compound & symmetry & system & method & remark & bulk modulus [GPa] & experiment \\
\hline
L12 Ni$_{3}$Au & - & - & MACE-MPA-0 (machine-learned potential) & - & 173 & - \\
Fe1 Ni2 & I4/mmm & - & PBEsol & - & 213 & - \\
As2 Ga3 Sb1 & P3m1 & - & PET-OMAD-S (machine-learned potential) & - & 56 & - \\
Al1 Ga1 In2 P4 & P3m1 & - & PET-OMat-S (machine-learned potential) & - & 67 & - \\
hexagonal gadolinium oxide & P$\bar{3}$m1 & - & PBE & - & 133 & Gd2O3 (Ia-3): bulk modulus 134 GPa (powder, equation of state) \\
C2 Si1 Zr1 & P6$_{3}$mc & - & PET-OMAD-S (machine-learned potential) & - & 158 & - \\
Ga1 Sc1 & Pm$\bar{3}$m & - & RPBE & - & 70 & - \\
Al1 Ga1 N1 P1 & P3m1 & - & PET-OMAD-S+D3(BJ) (machine-learned potential) & - & 120 & - \\
Hf3ZrN2 & Imma & - & SevenNet-l3i5 (machine-learned potential) & - & 176 & - \\
Bi1 Na1 O6 Ru2 & P4/mmm & - & MACE-MPA-0 (machine-learned potential) & - & 162 & - \\
Al3AsSb2 & Imm2 & - & PBE & - & 54 & - \\
Ag1 Al1 Co1 Ti1 & P4mm & - & EAM (force field) & doubtful: it relaxed to a cell whose proportions differ from the given one's by over 8% & 108 & - \\
Ag1 Cu2 Sb1 & P3m1 & - & PET-MAD-S 1.6 (machine-learned potential) & - & 83 & - \\
Ruddlesden-Popper Sr2SnO4 & I4/mmm & at 4 GPa & rigid-ion Morse (force field) & - & 131 & Sr2SnO4 (I4/mmm) at ambient pressure: bulk modulus 122 GPa (powder, synchrotron XRD in a diamond anvil cell) \\
CoSi$_{2}$ (cobalt disilicide) & I4/mmm & - & r2SCAN & - & 189 & CoSi2 (Fm-3m): bulk modulus 158 GPa (298 K, 660 Å film on Si(100), from fitted C11 and C12, Brillouin scattering) \\
Cs$_{2}$WCl$_{6}$ (cesium hexachlorotungstate(IV)) & Fm$\bar{3}$m & on the lattice of Rb2WCl6 & PET-MAD-S 1.6 (machine-learned potential) & - & 23 & - \\
C1 N2 V6 & P312 & - & SevenNet-0 (machine-learned potential) & - & 234 & - \\
HfC (hafnium carbide) & Fm$\bar{3}$m & on the lattice of TaC & PET-MAD-S 1.6 (machine-learned potential) & - & 335 & unstrained HfC (B1 NaCl, Fm-3m): bulk modulus 242 GPa (298 K) \\
rock-salt VN & Fm-3m & - & PW91 & - & 319 & VN (B1, Fm-3m): bulk modulus 268 GPa (film on MgO substrate) \\
zinc-blende SiGe & F-43m & - & r2SCAN & - & 84 & - \\
Ge2 Pd3 Pt2 Si3 & P3m1 & - & SevenNet-0 (machine-learned potential) & doubtful: it relaxed to a cell whose proportions differ from the given one's by over 8% & 116 & - \\
Cd5 Hg3 S4 Se4 & R3m & - & PET-OMat-S (machine-learned potential) & - & 47 & - \\
C1 Hf3 N2 & C2/m & - & PET-MAD-S 1.6 (machine-learned potential) & - & 221 & - \\
MgHgSeTe & Pmm2 & - & PET-OMat-S (machine-learned potential) & - & 38 & - \\